Calculated properties

Q: What does LDA give for Cs₂LiOs₂O₆ (space group R3̄, no. 148) (remark: doubtful: it includes the strain energy of another functional's geometry)?
A: The formation enthalpy is -1.46 eV/atom.

Task: estimate the r2SCAN result for InGa₂Sb₃ (space group Imm2, no. 44).
Answer: formation enthalpy -0.23 eV/atom

Q: What does PET-OMAD-S (machine-learned potential) give for In3GaAs2Bi2 (space group R3m)?
A: The formation enthalpy is -0.04 eV/atom.

Q: What does r2SCAN+rVV10 give for Pd₄Ni₂Si₃ (space group Amm2, no. 38)?
A: The formation enthalpy is -0.64 eV/atom.

Task: estimate the PET-OMat-S (machine-learned potential) result for Mg₃HgSe₂Te₂ (space group Pmmm, no. 47).
Answer: formation enthalpy -0.70 eV/atom

Q: What does PBEsol give for HfZr₂SiO₈ (space group I4̄2m, no. 121)?
A: The formation enthalpy is -3.40 eV/atom.

Q: What does AM05 give for wurtzite SiGe (space group P6₃mc, no. 186) (remark: doubtful: it includes the strain energy of another functional's geometry)?
A: The formation enthalpy is 0.03 eV/atom.

Q: What does PBE+rVV10L give for Cs₂KLiCl₄ (space group P4mm, no. 99) (remark: doubtful: it includes the strain energy of another functional's geometry)?
A: The formation enthalpy is -1.95 eV/atom.

Q: What does PET-OMAD-S (machine-learned potential) give for Ga₂AlAs₃ (space group I4̄m2, no. 119)?
A: The formation enthalpy is -0.35 eV/atom.

Q: What does PBEsol give for SnPbSSe (space group R3m)?
A: The formation enthalpy is -0.49 eV/atom.

Q: What does PET-OMAD-S (machine-learned potential) give for GaAlPSb (space group R3m, no. 160)?
A: The formation enthalpy is -0.19 eV/atom.

Task: estimate the SevenNet-l3i5 (machine-learned potential) result for CoPtNi₂Si₄ (space group Pm, no. 6).
Answer: formation enthalpy -0.57 eV/atom

Task: estimate the PBE result for HfTiN₂ (space group P4/mmm, no. 123).
Answer: formation enthalpy -1.72 eV/atom

Task: estimate the PBE result for Zr₂VN₃ (space group C2/m, no. 12).
Answer: formation enthalpy -1.67 eV/atom

Task: estimate the MACE-MPA-0+D3(BJ) (machine-learned potential) result for MgH₄ZnO₄ (space group P2/m, no. 10).
Answer: formation enthalpy -1.63 eV/atom

Q: What does PET-OMat-S (machine-learned potential) give for Fe₃Pt₂Pd₃Ni₄ (space group P2/m, no. 10)?
A: The formation enthalpy is -0.12 eV/atom.

Q: What does PW91 give for CaZn₂AsBi (space group P3m1, no. 156) (remark: doubtful: it includes the strain energy of another functional's geometry)?
A: The formation enthalpy is -0.43 eV/atom.

Task: estimate the r2SCAN result for Ti₂NbVSi₄ (space group Pmmm, no. 47) (remark: doubtful: it includes the strain energy of another functional's geometry).
Answer: formation enthalpy -0.42 eV/atom

Task: estimate the PET-OMat-S (machine-learned potential) result for In4Ga3AlN8 (space group P3m1).
Answer: formation enthalpy -0.27 eV/atom

Q: What does PBE give for MoSi (space group P2₁3, no. 198)?
A: The formation enthalpy is -0.36 eV/atom.

Task: estimate the PET-MAD-S 1.6+D3(BJ) (machine-learned potential) result for ε-GaSe.
Answer: formation enthalpy -0.69 eV/atom
Measurements on it find a formation enthalpy of -159 kJ/mol (298 K).

Q: What does PBE give for PdNiSi₂ (space group Pmn2₁, no. 31)?
A: The formation enthalpy is -0.48 eV/atom.

Q: What does PBEsol give for FePtNi₂ (space group Pmma, no. 51)?
A: The formation enthalpy is -0.13 eV/atom.

Q: What does LDA give for Al8P7N (space group R3m)?
A: The formation enthalpy is -0.64 eV/atom.

Q: What does PBEsol give for AuCu₅Sn₆ (space group P3̄m1, no. 164)?
A: The formation enthalpy is -0.11 eV/atom.

Q: What does r2SCAN give for Ca₂ZnN₂ (space group I4/mmm, no. 139) (remark: doubtful: it includes the strain energy of another functional's geometry)?
A: The formation enthalpy is -0.85 eV/atom.
Experiment gives it a formation enthalpy of -379 kJ/mol (298 K, calorimetry).

Q: What does PET-OMat-S (machine-learned potential) give for CoAuCuIn (space group F4̄3m, no. 216)?
A: The formation enthalpy is 0.08 eV/atom.

Q: What does PBE give for Ni3AuSn2 (space group P-3m1)?
A: The formation enthalpy is -0.13 eV/atom.

Q: What does PBE give for Li₂SbNbS₆ (space group R3, no. 146)?
A: The formation enthalpy is -0.64 eV/atom.

Q: What does PET-OMat-S (machine-learned potential) give for KSrH3 (space group Pm-3m)?
A: The formation enthalpy is 0.05 eV/atom.

Q: What does PBE give for Ca₂Co₂Ga (space group C2/c, no. 15)?
A: The formation enthalpy is -0.11 eV/atom.

Task: estimate the PBE result for Sm₃Fe₂Co₉C₄ (space group P6/mmm, no. 191).
Answer: formation enthalpy -0.11 eV/atom